Calculated properties

Pd4Si [#43] / HSE06 hybrid DFT / average DOS within approximately ±0.4 eV of the Fermi level 0.316 states/eV per atom
enargite-type Cu3PSe4, S_Se (site 3 of 3), 1 in 16 / r2SCAN+D4 / energy of substitution -0.37 eV
Ta3AsP2(11-20) surface [#187], 8.3 Å film / r2SCAN meta-GGA / average DOS within approximately ±0.2 eV of the Fermi level 0.356 states/eV per atom
PdNb2Si2 [#127] / DFT (PBEsol) / average DOS within approximately ±0.2 eV of the Fermi level 0.544 states/eV per atom / G_Hill 103.7 GPa / aggregate Young's modulus Y (VRH) 266.1 GPa / elastic tensor component C11 310.7 GPa / elastic tensor component C12 143.9 GPa / elastic tensor component C13 164.3 GPa
Al3Fe2Si [#227], Ni_Si, 1 in 4 / DFT-LDA (remark: doubtful: it includes the strain energy of another functional's geometry) / energy of substitution 1.18 eV
Ca2NiC2 [P-3m1], neutral Ni vacancy, 30-atom cell, from the pure elements / r2SCAN meta-GGA / E_f 1.71 eV
CuGaSiO4 [I212121] / RS-DDH / calculated maximum gap around the Fermi energy 3.023 eV / calculated energy gap between occupied and unoccupied states 3.023 eV
AlZr3S [#63], Al_S^×, 30-atom cell / r2SCAN+SOC / average DOS within approximately ±0.4 eV of the Fermi level 0.633 states/eV per atom
Co2IrTi3 [#123], Pd_Co, 1 in 8 / DFT (PBEsol) (remark: doubtful) / average DOS within approximately ±0.4 eV of the Fermi level 1.027 states/eV per atom / spin polarization near the Fermi level 1.98 % / net magnetic moment of the simulation cell (spin only) 0.982 Bohr magnetons / maximum spin magnetic moment on a single atom 0.831 Bohr magnetons
Mo2W2S5Te3 [#156], Va_Te^× (site 1 of 3), 48-atom cell / r2SCAN+rVV10 / net magnetic moment of the simulation cell (spin only) 0.077 Bohr magnetons / maximum spin magnetic moment on a single atom 0.020 Bohr magnetons
ordered ZrIn0.5Al0.5 [#47] / AM05 / volume per atom 20.1 Å^3/atom
Pt7Au2 [P-31m] / PET-MAD-S 1.6 (machine-learned potential) / ΔE_f 0.04 eV per atom
ordered CdS0.2Te0.8(100) surface [#44], 9.0 Å film / r2SCAN meta-GGA / electron affinity 3.80 eV
AlPtLaSi2(100) surface [#107], 13.0 Å film / rev-vdW-DF2 / average DOS within approximately ±0.2 eV of the Fermi level 0.317 states/eV per atom
β-Si3N4 [P63/m], Ag substituting for Si, 1 in 18 / r2SCAN meta-GGA / energy of substitution 10.50 eV
NiCuSrP2(100) surface [#119], 10.0 Å film / HSEsol / average DOS within approximately ±0.2 eV of the Fermi level 0.240 states/eV per atom
Fe2TiO5 [C2/c], Ta substituting for Ti, 1 in 4 / DFT (PBEsol) (remark: doubtful) / energy of substitution 0.46 eV
Zr6NiGe2 [P-62m] / PBEsol+DMFT / largest long-lived d-shell local moment in the paramagnetic state 0.045 Bohr magnetons / largest instantaneous d-shell magnetic moment 1.073 Bohr magnetons / quasiparticle mass renormalization 1.017
Cd3Se2Te [P31m], Ga substituting for Cd (next to 4 Se), 1 in 18 / DFT (PBEsol) / calculated energy gap between occupied and unoccupied states 0.000 eV
PtLaGe2(001) surface [#63], 8.8 Å film / r2SCAN+SOC / average DOS within approximately ±0.2 eV of the Fermi level 0.447 states/eV per atom
Bi3Sn2Au4(110) surface [#12], 7.9 Å film / HSE06 hybrid DFT / average DOS within approximately ±0.2 eV of the Fermi level 0.277 states/eV per atom
Mg2Si2P3As [#5], Te_P (site 2 of 2), 1 in 12 / r2SCAN meta-GGA / calculated maximum gap around the Fermi energy 1.465 eV / calculated energy gap between occupied and unoccupied states 0.000 eV
Sb4O5Br2 [#14] / HSE06 hybrid DFT / calculated maximum gap around the Fermi energy 3.250 eV / calculated energy gap between occupied and unoccupied states 3.250 eV; vs lab value: band gap 3.4 eV (powder, UV-vis absorption edge)
AlCr4Te8(001) surface [#216], 5.5 Å film / r2SCAN meta-GGA / E_surf 0.30 J/m²